Computed values

Task: estimate the GGA-PBE result for PtNiGe in I-4m2, #119 ((001) in-plane biaxial strain of -1.5%).
Answer: lattice constant a 3.811 angstrom, c-axis lattice parameter 6.353 angstrom, density 11.75 g/cm3, average nearest-neighbor distance 2.480 angstrom, shortest Ge nearest-neighbour distance 2.480 angstrom and maximum first-shell Ge–neighbour separation r_max 2.480 angstrom

Task: estimate the PET-MAD-S 1.6 (machine-learned potential) result for ordered In0.8Ga0.2P0.4As0.6 in R3m, #160.
Answer: single-crystal elastic constant C44 25.34 GPa

Q: What does r²SCAN give for BZrN2Cl in I-4m2, #119?
A: The theoretical minimum vertical band gap is 3.203 eV.

Task: estimate the SCAN result for Ag2CuSn in Pmn21, #31 (at p = 20 GPa).
Answer: electronic DOS in a window of about ±0.2 eV centered on the Fermi energy 0.210 states/eV per atom

In the lab, TaC (Fm-3m) at ambient pressure shows a shear modulus of 221 GPa and a Young's modulus of 487 GPa (nanoindentation).
Task: estimate the GGA-PBEsol result for WC-type TaC in P-6m2 (at 3 GPa).
Answer: electronic DOS in a window of about ±0.2 eV centered on the Fermi energy 0.798 states/eV per atom, average Fermi velocity 3.802 10⁵ m/s, arithmetic mean of the Voigt and Reuss shear moduli 150.9 GPa, aggregate Young's modulus Y (VRH) 391.6 GPa and enthalpy referenced to the rock salt (B1) polymorph 429.5 meV/atom

Task: estimate the PET-OMat-S (machine-learned potential) result for ordered Hf0.5Ti0.5Si4C5 in Cm, #8.
Answer: formation energy per atom -0.15 eV per atom

Q: What does MEAM (force field) give for MnFe2Ni3 in Pmmm, #47?
A: The volume is 11.6 Å³ per atom.

Q: What does GGA-PBE give for ordered Hf0.6Ti0.4N in R-3m, #166 ((0001) in-plane biaxial strain of -2.4%)?
A: The electronic DOS in a window of about ±0.2 eV centered on the Fermi energy is 0.391 states/eV per atom, the ΔE vs. the undeformed cell is 19.67 meV/atom and the mean in-plane stress σ∥ (positive = tensile) is -12.22 GPa.

Task: estimate the GGA-PBE result for Ag3In3Sb2 in Pmm2, #25.
Answer: lattice constant a 4.738 angstrom, cell parameter along the b axis 8.644 angstrom, c-axis lattice parameter 5.170 angstrom, density 7.150 g/cm3 and average nearest-neighbor distance 2.851 angstrom

Task: estimate the rVV10 result for InBNP in P-6m2, #187.
Answer: lowest zone-center optical phonon frequency (negative if imaginary) -143.2 1/cm

Task: estimate the PBE+D3(BJ) result for 1T-TiSe2 ((0001) in-plane biaxial strain of -0.8%) (remark: without LO-TO splitting).
Answer: top zone-centre optical mode 318 1/cm

Task: estimate the vdW-DF result for TaMoP2Cl2 in P-6m2 (at 1 GPa).
Answer: volume 19.2 Å³ per atom

Q: What does GGA-PBEsol give for Ge3Si3N8 in Pm (-1.5% uniaxial strain along [010])?
A: The ΔE vs. the undeformed cell is 3.725 meV/atom and the uniaxial stress (tension positive) is -6.880 GPa.

Task: estimate the rev-vdW-DF2 result for Ge2Ga2Te5 in P-3m1 (+2% biaxial strain in the (0001) plane) (remark: doubtful).
Answer: electronic DOS in a window of about ±0.2 eV centered on the Fermi energy 0.393 states/eV per atom and ΔE vs. the undeformed cell 4.649 meV/atom

Q: What does MS2 give for ordered GaTe0.75S0.25 in P3m1, #156 (remark: doubtful: it includes the strain energy of another functional's geometry)?
A: The formation energy per atom is -0.38 eV per atom.

Q: What does r²SCAN give for BaLaGaO4 in I4mm, #107 (uniaxially strained by +3% along [001])?
A: The theoretical minimum vertical band gap is 3.602 eV.